| Compound | Symmetry | measured | Method | Average volume per atom [A^3/atom] |
|---|---|---|---|---|
| Cu2PbSeS2 | No. 9 | - | SOGGA | 21.3 |
| Ti3O | No. 155 | Ti3O (P-31c): volume 13.72 Å³/atom (diffraction) | GFN1-xTB (tight binding) | 14.0 |